Calculated properties

CaSnHfTiO6 (space group F-43m), on the lattice of SrSnHfTiO6
functional: PBEsol
average nearest-neighbour interatomic distance: 2.132 Å
mean distance d_avg of the 12 nearest atoms from the Ca site: 2.825 Å

Al2PBr (space group P4/mmm)
functional: SevenNet-0 (machine-learned potential)
volume per atom: 20 Å3/atom

InAlO3 (space group R3m), -2.25% biaxial strain in the (10-10) plane
functional: PBEsol
E(ε) − E(0): 10.74 meV atom⁻¹
mean biaxial stress (tension positive): -7.037 GPa

HfZr (space group Cm)
functional: PET-MAD-S 1.6 (machine-learned potential)
volume per atom: 23 Å3/atom

TaNb3As2Bi2 (space group Pmm2), +4.5% uniaxial strain along [001]
functional: PBEsol
longest Nb–neighbour distance in the first coordination sphere: 2.888 Å
mean strain normal to the load axis: -1.342 %

K5CuSb2 (space group R-3m)
functional: r2SCAN+D3(BJ)-ATM
remark: doubtful
hole effective mass m_h* harmonically averaged over directions: 1.152 mₑ

ordered Sn0.3Ge0.4Si0.3 (space group Cm), -0.8% biaxial strain in the (100) plane
functional: PET-MAD-S 1.6 (machine-learned potential)
volume per atom: 25 Å3/atom

rock-salt HfN (space group Fm-3m)
functional: LDA
volume per atom: 11 Å3/atom
experimental value: volume 11.53 Å³/atom (diffraction)

K3BiSbCl9 (space group P3m1)
functional: HSE06@PBE
calculated direct gap E_g,dir: 3.593 eV

ordered Ca0.75Sr0.25 (space group Pm-3m)
functional: PBEsol
remark: doubtful
mean density of states in a window of roughly ±0.2 eV centred on E_F: 1.245 states/eV per atom
avg. Fermi velocity v_F: 3.004 10⁵ m/s

GaAl2P2Sb (space group P3m1)
functional: PBE
formation energy from the elements: -0.4 eV/atom

dhcp aluminium (space group P6_3/mmc)
functional: PBEsol
volume per atom: 16 Å3/atom
experimental value: Al (Fm-3m): volume 16.41 Å³/atom (diffraction)

MgCu2VO4 (space group P-6m2), -1% biaxial strain in the (0001) plane
functional: PET-OMAD-S (machine-learned potential)
E(ε) − E(0): 1.642 meV atom⁻¹
mean biaxial stress (tension positive): -2.523 GPa

Sn3SiO8 (space group C2/m), +1% biaxial strain in the (001) plane
functional: LAK
calculated E_gap: 2.3 eV

ordered Hf0.5Zr0.5N (space group P-6m2)
functional: LDA
volume per atom: 11 Å3/atom

WTeO6 (space group P4/mmm)
functional: MACE-MPA-0 (machine-learned potential)
shear modulus (VRH average): 111.1 GPa
polycrystalline Young's modulus (Hill): 272.8 GPa
C11: 474.5 GPa
C12: 7.38 GPa
C13: 13.37 GPa
C33: 487.4 GPa

rock-salt zirconium monoarsenide, +0.5% biaxial strain in the (001) plane
functional: PBEsol
remark: doubtful
E(ε) − E(0): 0.969 meV atom⁻¹

BiSbS3, sheet
functional: rSCAN
remark: doubtful
CBM depth below vacuum: 5.3 eV

Ga3N2As (space group Imm2), +4.5% shear strain between [100] and [010]
functional: SevenNet-0 (machine-learned potential)
E(ε) − E(0): 1.987 meV atom⁻¹
τ: 0.916 GPa

Ca2ZnO2Cl2 (space group I4/mmm)
functional: SevenNet-0 (machine-learned potential)
volume per atom: 17 Å3/atom

LaTi2BiO6 (space group R32)
functional: r2SCAN
volume per atom: 12 Å3/atom

ScGe2GaTe5 (space group P3m1), +2% biaxial strain in the (0001) plane
functional: rVV10
strain perpendicular to the (0001) plane: -2.566 %

Sr3LaTaAl3O12 (space group Amm2), +1.6% uniaxial strain along [100]
functional: PBEsol
longest O–neighbour distance in the first coordination sphere: 1.972 Å
mean strain normal to the load axis: -0.422 %

AuAg (space group P-6m2)
functional: PBE
K_0: 112 GPa